Calculations on CdZnF4 (Cmmm) with GW (G0W0@PBE) yield a calculated energy band gap of 6.05 eV. With PET-MAD-S 1.6 (machine-learned potential), we obtain for wurtzite LiBr (P63mc) (-3% uniaxial strain along [1-100]) a V/N of 24.7 Å³/atom. In the lab, unstrained LiBr (Fm-3m) shows a volume of 20.81 Å³/atom (diffraction). Calculations on CdZnO2 (P3m1) with rSCAN yield a calculated smallest direct gap of 0.406 eV. Calculations on Zn4SeTe3 (P-4m2) with PET-OMAD-S (machine-learned potential) yield a formation energy from the elements of -0.46 eV/atom.